Computed values

zincblende AlP [F-43m] was studied in HSE06@PBE, where its calculated minimum vertical band gap equals 3.967 eV. When it is measured, the smallest direct gap is 3.62 eV.
corundum (Al2O3) was studied in GW (G0W0@PBE), where its calculated minimum vertical band gap equals 8.836 eV. Experimentally, it has a band gap of 8.7 eV (α, single crystal).
Na4SiCO6 [C2] was studied in HSE03, where its calculated minimum vertical band gap equals 4.362 eV.
GeSiC2 [P-6m2] was studied in PBE0, where its calculated minimum vertical band gap equals 3.114 eV.
In2Si2O7 [C2/m] was studied in GW (G0W0@PBEsol), where its calculated minimum vertical band gap equals 4.997 eV.
Within GW (G0W0@PBE), Li2SnMoO6 [R3] is found to have a calculated minimum vertical band gap of 3.594 eV.
NaLaHf2O6 [Fm-3m] was studied in hybrid DFT (HSE06), where its calculated minimum vertical band gap equals 4.654 eV.
Cd2HgZnS4 [P3m1] was studied in PBE0@PBE, where its calculated minimum vertical band gap equals 2.308 eV.
Ga4TeSe3 [P3m1] (+2.4% uniaxial strain along [11-20]) was studied in PBE+rVV10L, where its calculated minimum vertical band gap equals 0.254 eV.
Within DFT (PBEsol), a sheet of GeSe is found to have a calculated minimum vertical band gap of 0.859 eV.
In4Ga3P6As [R3m] was studied in LAK, where its calculated minimum vertical band gap equals 1.067 eV.
Within DFT (r2SCAN), TlCu7O4 [C2/m] is found to have a calculated minimum vertical band gap of 0.767 eV.
InGaP2 [P3m1] was studied in B3PW91, where its calculated minimum vertical band gap equals 1.730 eV. Measurements on InGaP2 (alloy, F-43m) find a band gap of 1.9 eV (295 K).
Within optB88-vdW, Ba3SrO4 [Pm-3m] (+4.5% uniaxial strain along [001], other dimensions held) is found to have a calculated minimum vertical band gap of 2.198 eV.
Within GFN1-xTB (tight binding), TiO2(B) [C2/m] (+2% uniaxial strain along [010], other dimensions held) is found to have a calculated minimum vertical band gap of 2.103 eV. Experimentally, unstrained TiO2 (anatase, I41/amd) has a smallest direct gap of 3.5 eV.
Within hybrid DFT (HSE06), MgZn3S2Se2 [P3m1] (-0.75% uniaxial strain along [0001]) is found to have a calculated minimum vertical band gap of 2.606 eV.